RbAg3Te2 (P-3m1) (+0.8% biaxial strain in the (0001) plane) was studied in HSE06 hybrid DFT, where its calculated minimum direct energy gap equals 2.766 eV. Ga2In3B2P7 (R3m) was studied in HSE06 hybrid DFT, where its calculated minimum direct energy gap equals 0.540 eV and its directionally averaged hole effective mass (harmonic mean) equals 0.273 m_e. Within rVV10, SiSe2 (Ibam) (remark: doubtful: it relaxed to a cell whose proportions differ from the given one's by over 8%) is found to have a calculated minimum direct energy gap of 1.531 eV. CdPb3SSe3 (R3m) was studied in revPBE0, where its calculated minimum direct energy gap equals 1.599 eV. Within PBEsol+D3(BJ), Na2ClBr (P4/mmm) is found to have a calculated minimum direct energy gap of 4.758 eV. LaAlCl6 (Fm-3m) was studied in PBEsol+SOC, where its calculated minimum direct energy gap equals 3.725 eV. Within HSE06 hybrid DFT, CdPb3S4 (C2/m) is found to have a calculated minimum direct energy gap of 1.660 eV. InK4I3Br2 (C2/m) (+3% strain along [010], no Poisson relaxation) was studied in WC, where its calculated minimum direct energy gap equals 2.781 eV. bronze-phase TiO2 was studied in HSE06 hybrid DFT, where its calculated minimum direct energy gap equals 4.582 eV. In experiments on TiO2 (anatase, I41/amd), the smallest direct gap is 3.98 eV (experiment quoted from earlier work). Within HSE06 hybrid DFT, SnPbMgSe3 (P3m1) is found to have a calculated minimum direct energy gap of 0.625 eV. HgPb3STe3 (R3m) was studied in DFT-LDA, where its calculated minimum direct energy gap equals 0.725 eV. RbK2TeH (P4/mmm) was studied in HSE06 hybrid DFT, where its calculated minimum direct energy gap equals 3.662 eV. Sc3GaAlN5 (I4mm) was studied in mTASK, where its calculated minimum direct energy gap equals 1.313 eV. Within r2SCAN0, Na3Ag3Sb2 (R-3m) (-1% uniaxial strain along [0001]) is found to have a calculated minimum direct energy gap of 1.909 eV, a strain energy Es of 0.341 meV/atom and a stress along the uniaxial loading direction (positive for tension) of -0.421 GPa. CaCsP (P4/nmm) ((001) in-plane biaxial strain of +1%, no out-of-plane cell relaxation) was studied in BEEF-vdW, where its calculated minimum direct energy gap equals 1.911 eV. Within M08-HX, Sn3Mg2S3Se2 (R-3m) (in the Mg2Pb3S3Se2 lattice) is found to have a calculated minimum direct energy gap of 2.577 eV. Within HSE06+D3(BJ), SnZrHfS6 (Cm) ((001) in-plane biaxial strain of +2%) is found to have a calculated minimum direct energy gap of 1.708 eV, a strain energy Es of 8.772 meV/atom and a mean in-plane stress σ∥ (positive = tensile) of 3.155 GPa. Bi2Se2IBr (Pm) (+2.4% strain along [001], no Poisson relaxation) was studied in HSE06+D3, where its calculated minimum direct energy gap equals 2.276 eV, its strain energy Es equals 2.346 meV/atom and its stress along the uniaxial loading direction (positive for tension) equals 0.856 GPa. HgRbKTe (F-43m) was studied in HSE06 hybrid DFT, where its calculated minimum direct energy gap equals 2.472 eV and its median optical excitation energy equals 3.864 eV. Within DFT-LDA, Sn2ZrO6 (P-31m) is found to have a calculated minimum direct energy gap of 3.027 eV. NaLi2BiBr6 (R-3) (+0.75% biaxial strain in the (0001) plane) was studied in HISS+SOC, where its calculated minimum direct energy gap equals 3.603 eV. Ga2BAlN3As (Pm) was studied in LAK, where its calculated minimum direct energy gap equals 0.830 eV. Within HISS, Hf5S3Se5Te2 (P3m1) ((0001) in-plane biaxial strain of +4.5%) is found to have a calculated minimum direct energy gap of 1.345 eV. Ba3Sc2Cu2O5S2 (I4/mmm) (-0.75% uniaxial strain along [001]) was studied in vdW-DF-C09, where its calculated minimum direct energy gap equals 1.891 eV. Experiment gives unstrained Ba3Sc2Cu2O5S2 (I4/mmm) a band gap of 3.27 eV (powder, diffuse reflectance). Within WC, MoCaN2 (P63/mmc) (remark: doubtful: the gap is so narrow that the bands may be crossed or inverted) is found to have a calculated minimum direct energy gap of 0.984 eV. Within r2SCAN meta-GGA, MgBa2S3 (P-3m1) is found to have a calculated minimum direct energy gap of 2.848 eV. CdMg6O7 (I4/mmm) (in the Mg6ZnO7 lattice) was studied in DFT-LDA, where its calculated minimum direct energy gap equals 3.496 eV. Within HSE06 hybrid DFT, AlB6N4P3 (R3m) is found to have a calculated minimum direct energy gap of 2.011 eV. SnGeSeTe (Pmc21) was studied in optB86b-vdW, where its calculated minimum direct energy gap equals 0.565 eV. Mo2ZrO8 (P-3m1) was studied in HSE06+D3(BJ), where its calculated minimum direct energy gap equals 4.816 eV. Within HSE06 hybrid DFT, GaAl2BN4 (I-42m) (-2% biaxial strain in the (001) plane) is found to have a calculated minimum direct energy gap of 4.508 eV. Within HSE06 hybrid DFT, InScAg2S4 (I-4) ([001], [100] shear strain component = +1.2%) is found to have a calculated minimum direct energy gap of 2.686 eV.